When La2YSe (P4/nmm) is calculated with r2SCAN, the average volume per atom is 33.0 Å³ per atom.
When Cu2TiTe2 (P-3m1) is calculated with HSE06+D3, the average volume per atom is 20.3 Å³ per atom.
When Ti4Co6Rh2In3Ga (R-3m) is calculated with r2SCAN, the average volume per atom is 14.1 Å³ per atom.
We ran r2SCAN on GdInO2 (R-3m) and found that its average volume per atom is 17.2 Å³ per atom.
We ran r2SCAN+rVV10 on HfNiAs2 (Pnnm) and found that its average volume per atom is 17.7 Å³ per atom.
We ran r2SCAN on Li8LuScTi4Te13 (P3m1) and found that its average volume per atom is 25.2 Å³ per atom.
When NaSrSnRuO6 (P21) is calculated with HSE06, the average volume per atom is 12.1 Å³ per atom.
When Mg3N2 (P63/mmc) is calculated with r2SCAN, the average volume per atom is 12.5 Å³ per atom.
We ran r2SCAN+U on CuB2O4 (P42/mcm) and found that its average volume per atom is 8.1 Å³ per atom. As measured, CuB2O4 (I-42d) has a volume of 8.82 Å³/atom (diffraction).
We ran r2SCAN on ScIr3B2 (P6/mmm) and found that its average volume per atom is 12.8 Å³ per atom.
When CuAuTa2Se5 (C2/m) is calculated with r2SCAN+rVV10, the average volume per atom is 21.7 Å³ per atom.
When Co2NiCu3As3 (P21/m) is calculated with r2SCAN+rVV10, the average volume per atom is 12.7 Å³ per atom.
When Au2Hf2O5 (P4/mbm) is calculated with r2SCAN, the average volume per atom is 13.6 Å³ per atom.
We ran r2SCAN+rVV10 on InNbF8 (P4/mmm) and found that its average volume per atom is 12.8 Å³ per atom.
When Bi2SiS5 (C2/c) is calculated with r2SCAN+rVV10, the average volume per atom is 24.7 Å³ per atom.
When NiBBi (P4/nmm) is calculated with r2SCAN+rVV10, the average volume per atom is 15.9 Å³ per atom.
We ran r2SCAN+U on MnFe2TcO6 (R3) and found that its average volume per atom is 10.6 Å³ per atom.
When SrNi2As2 (I4/mmm) is calculated with r2SCAN, the average volume per atom is 18.3 Å³ per atom.
We ran r2SCAN on PdRu2O4 (P1) and found that its average volume per atom is 11.9 Å³ per atom.
When Cu2SnPS4F (P21) is calculated with r2SCAN+rVV10, the average volume per atom is 18.7 Å³ per atom.
When GeS4 (I-4c2) is calculated with r2SCAN+rVV10, the average volume per atom is 25.3 Å³ per atom.
We ran r2SCAN+rVV10 on Ag5AlS4 (P21) and found that its average volume per atom is 19.5 Å³ per atom.
We ran r2SCAN on FeCoIrPt (P4mm) and found that its average volume per atom is 13.3 Å³ per atom.
We ran r2SCAN+U on CoCrZrO5 (P21/c) and found that its average volume per atom is 10.2 Å³ per atom.
We ran r2SCAN+rVV10 on SrC2-II (C2/c) and found that its average volume per atom is 19.0 Å³ per atom. Measurements on it find a volume of 19.25 Å³/atom (diffraction).
We ran r2SCAN on Mg2NbN3 (Cmme) and found that its average volume per atom is 13.0 Å³ per atom.
We ran r2SCAN on CaAuOF (R3m) and found that its average volume per atom is 17.3 Å³ per atom.
We ran r2SCAN on Nb2Fe (I4/mmm) and found that its average volume per atom is 16.0 Å³ per atom.
When La2Mn2N5 (I4/mmm) is calculated with r2SCAN, the average volume per atom is 12.7 Å³ per atom.
When ScTi3N5 (Cmcm) is calculated with r2SCAN, the average volume per atom is 10.2 Å³ per atom.
When Mg19SiO2N10 (P63/mmc) is calculated with r2SCAN, the average volume per atom is 12.8 Å³ per atom.
When Ti3Se4 (P63/m) is calculated with r2SCAN, the average volume per atom is 21.8 Å³ per atom.